First-principles data

HSE06 gives AcLaCl6 (P2_1/m, no. 11) a calculated bandgap of 5.98 eV. r2SCAN predicts that AuAg2Ti (P4/nmm, no. 129) has a bulk modulus B0 of 124 GPa. PBE gives IrAuF8 (P-42_1m, no. 113) a heat of formation of -1.31 eV/atom. r2SCAN+U gives Bi2NiTiO6 (Pc) a highest magnetic moment on any atom of 1.67 μB, a magnetic polarization J of 0.00 T and a magnetic energy difference ΔE = E_other − EFM (lowest-energy other order) of -40 meV per magnetic atom. r2SCAN+rVV10 gives Tl2TeCl6 (Fm-3m, no. 225) a shear modulus of 10 GPa and a Young's modulus of elasticity of 27 GPa. r2SCAN+rVV10 predicts that NaBiO2 (P42mc) has an atomic volume of 15.1 Å³/atom. As measured, NaBiO2 (C2/c) has a volume of 15.60 Å³/atom (diffraction). PBEsol predicts that ordered NiSn0.2Si0.8 (Cmc2_1, no. 36) has an atomic volume of 12.9 Å³/atom. r2SCAN gives CaPm2O4 (Pbam) a heat of formation of -3.49 eV/atom.